In experiments on N2 (Pa-3), the optical gap is 8.5 eV (film, 6 K, VUV absorption). HSE06+D3 predicts that N in P42/mnm has a calculated smallest direct gap of 9.374 eV and an energy relative to the R-3c structure of -0.90 meV/atom. PBEsol predicts that CrMn2Pd in Fm-3m (remark: doubtful) has a volume of 13.1 Å³ per atom.